Simulation summary

orthorhombic Cu5Te4 [#25] | DFT (r2SCAN) | signed spin polarisation of the current (majority +, minority −): 0.00 % | smallest principal value of the plasma frequency tensor: 0.92 eV | maximum plasma frequency over all directions: 4.95 eV | ρλ: 19.2 10⁻¹⁶ Ω m² | resistivity times electron mean free path along the axis where the product is smallest: 12.8 10⁻¹⁶ Ω m² | ρ0λ along the worst transport axis: 289.0 10⁻¹⁶ Ω m²
orthorhombic Hf3C2N [#71] | DFT (r2SCAN) | atomic volume: 12 A^3/atom
In8Hf2O15 [C2/c] | DFT (r2SCAN) | magnetic moment per atom: 0.0 μB per atom
triclinic Cs3Ba2W2O12As [#2] | r2SCAN0 | formation energy from the elements: -2.4 eV per atom
KSrHfWO6 [F-43m] | r2SCAN+rVV10 | formation energy from the elements: -3.0 eV per atom
orthorhombic TcMo2VU8 [#44], (013) slab | r2SCAN+rVV10 | surface energy: 2.6 J/m^2
PbZrO3 [P4/nmm] | hybrid DFT (HSE06) | formation energy from the elements: -2.5 eV per atom
Th2S3-type Ti2O3 [Pnma] | r2SCAN+U | atomic volume: 9 A^3/atom; vs lab value: Ti2O3 (R-3c): volume 10.53 Å³/atom (diffraction)
tetragonal SnY5S4 [#87] | r2SCAN+rVV10 | formation energy from the elements: -2.0 eV per atom
rhombohedral SnInTe2 [#166] | r2SCAN+rVV10 | volumetric mass density: 6.62 g/cm^3 | energy relative to competing phases: 40 meV atom⁻¹ | cohesion energy: 3.10 eV per atom | density of states at the Fermi energy: 0.43 per eV per atom
orthorhombic YCa3Si4 [#25] | DFT (r2SCAN) | bulk modulus B: 65 GPa
tetragonal ordered Hg0.2Cd0.8O [#87] | DFT (r2SCAN) | volumetric mass density: 9.12 g/cm^3 | energy relative to competing phases: 46 meV atom⁻¹ | cohesion energy: 2.94 eV per atom | density of states at the Fermi energy: 0.07 per eV per atom
tetragonal SnGa2ZnP4 [#121] | r2SCAN+rVV10 | κph,a (300 K, r2SCAN BTE): 53.31 W/mK | BTE-calculated b-direction phonon thermal conductivity κph at room temperature in r2SCAN: 53.31 W/mK | lattice thermal conductivity along the c axis at room temperature (BTE, r2SCAN): 50.66 W/mK | mean free path above which phonons carry half of the heat at room temperature (Boltzmann transport, r²SCAN): 564.9 nm | r2SCAN-BTE orientationally averaged lattice thermal conductivity at room temperature in the isotopically pure limit: 60.51 W/mK | proportion of heat-carrying phonon scattering due to four-phonon interactions in an r2SCAN BTE calculation at room temperature: 14.7 %
tetragonal Hf5BN4 [#87] | DFT (r2SCAN) | bulk modulus B: 255 GPa
hexagonal FeI3O9 [#173] | PBEsol+U | maximum thickness-shear electromechanical coupling coefficient k²: 37.1 % | maximum effective transverse piezoelectric coefficient e31,f: 0.34 C/m² | (e31,f²/ε)_max: 0.7 GPa
monoclinic Ti6FeSbO16 [#3] | r2SCAN+U, with HSE06's ε∞ | highest zone-centre phonon wavenumber with the longitudinal-optical (LO) correction: 859 cm⁻¹ | static birefringence Δn(0): 1.37